formula; space group; system; experiment; theory; remark; result
Ti2WMoSi4; Pmm2; neutral W-on-Ti antisite (next to 4 Mo, 6 Si and 2 Ti), 32-atom cell; -; DFT (PBE); -; DOS within ~0.4 eV of EF 0.447 states/eV per atom
AlCuAg; -; thin film exposing the (100) face, ca. 8 Å thick, outermost silver exchanged for iridium; -; r2SCAN meta-GGA; -; calculated band gap 0.00 eV
NbTaLi2O6; R3, no. 146; -; -; DFT-LDA; doubtful: it includes the strain energy of another functional's geometry; formation energy -2.97 eV per atom
NiZrSi2; Pmn2_1, no. 31; (100) facet, 3.9-Å-thick slab; -; DFT-LDA; doubtful: it includes the strain energy of another functional's geometry; surface energy 1.94 J/m²
IrRu; R-3m, no. 166; (11-20) facet, 6.7-Å-thick slab; -; DFT-LDA; -; electron work function 4.57 eV
Ga4TeS3; -; atomically thin sheet; -; PW91; doubtful; ionization potential 5.76 eV
NiB; Pnma, no. 62; -; NiB (Cmcm): formation enthalpy = -46 kJ/mol (quoted from thermochemical reference data); DFT (PBEsol); -; formation energy -0.30 eV per atom
hexagonal GdCl3; -; (0001) facet, 4.0-Å-thick slab; -; r2SCAN meta-GGA; -; total magnetic moment per atom 1.75 μB/atom
AlGa2In3P6; P3m1, no. 156; neutral Ga self-interstitial (Ga_i), 36-atom host supercell, chemical potentials taken from the elemental phases; -; SevenNet-l3i5 (machine-learned potential); -; formation enthalpy 2.34 eV
güggenite (Cu2MgO3); -; (100) facet, 8.1-Å-thick slab; -; DFT (PBE); -; electron affinity χ 4.40 eV
Heusler FeCo2Ge; Fm-3m, no. 225; (110) facet, 4.0-Å-thick slab; -; MACE-MPA-0 (machine-learned potential); -; surface energy 1.69 J/m²
Bi3Al2Ga; Imm2, no. 44; (010) facet, 6.7-Å-thick slab; -; DFT (PBEsol); -; electron work function 4.43 eV
SnSi3; P2/m; (100) surface, 11.4 Å film, hydrogen-capped; -; SevenNet-l3i5 (machine-learned potential); -; surface energy referenced to the bulk and molecular H2 0.190 J/m²
BaHfPt2Bi2; R3m; -; -; DFT (PBEsol); -; "unit-cell edge length a 4.643 Å; c-axis lattice parameter 25.99 Å; density ρ 11.54 g/cm³; average nearest-neighbor distance 2.790 Å; mean bond length at the Ba site for 10-fold coordination 3.487 Å"
Zn2MgCdS3Se; Cm, no. 8; -; -; WC; -; calculated band gap 1.84 eV
AlMgB4; Immm, no. 71; (100) facet, 7.6-Å-thick slab; -; DFT (PBEsol); -; surface energy 2.79 J/m²
BN; P-6m2; sheet, 1 layer; -; rev-vdW-DF2; doubtful: two programs disagree under rev-vdW-DF2; conduction-band effective mass 0.95 mₑ
Bi2O2Se; I4/mmm, no. 139; (101) facet, 3.7-Å-thick slab; Bi2O2Se (I4/mmm): ionisation energy = 5.1 eV (n-type, valence band level); r2SCAN+D4; -; ionization potential 5.26 eV
ZnMgO2; Cm, no. 8; -; -; DFT (PBEsol); -; "unit-cell edge length a 16.88 Å; b 3.268 Å; c-axis lattice parameter 5.147 Å"
YGe3; Cmcm, no. 63; (001) facet, 5.8-Å-thick slab; -; DFT (PBEsol); -; electron work function 4.04 eV
Mo2Pt3Pd; Pmm2; (110) surface, 6.7 Å film; -; DFT (PBEsol); -; electron work function 5.20 eV
α-quartz GeO2; P3121; (0001) surface, 7.6 Å film; -; DFT (PBEsol); -; surface energy 0.86 J/m²
ScTaO4; Pc; neutral Ta vacancy, 24-atom cell, from the pure elements; -; SCAN; doubtful: it includes the strain energy of another functional's geometry; formation enthalpy 14.62 eV
Zr6C2PN; R3, no. 146; -; -; optB88-vdW; -; mean atomic volume 16.5 Å3/atom
Ga2In2AlP5; I-4m2, no. 119; -; -; r2SCAN+rVV10; -; formation energy -0.47 eV per atom
TaN; P-62m, no. 189; (10-10) facet, 12.0-Å-thick slab; TaN (phase not stated): work function = 4.3 eV (film, approximate, gate metal); DFT (PBEsol); -; electron work function 4.45 eV
ScLuSi2O7; C2, no. 5; F incorporated on the O sublattice (F_O) (site 3 of 4), 1 out of 21; -; DFT (PBE); -; substitution energy 2.48 eV
GaCaSr3LiAs4; Cm, no. 8; -; -; PET-OMat-S (machine-learned potential); -; mean atomic volume 27.3 Å3/atom
HfSTe; P6_3mc, no. 186; atomically thin sheet, 2 ML; -; PBE+D3(BJ); -; DOS within ~0.2 eV of EF 0.302 states/eV per atom
SnHf2SiO8; I-4m2, no. 119; -; -; DFT (PBE); -; mean atomic volume 12.3 Å3/atom
Mg3Pb2SnSe6; C2/m, no. 12; -; -; MACE-MPA-0 (machine-learned potential); -; formation energy -0.85 eV per atom
Sn2S3Se; -; Ge incorporated on the Sn sublattice (Ge_Sn) (next to 5 S and 1 Se) in a sheet, 1 out of 12; -; HSE06@PBE; -; ionization potential 6.60 eV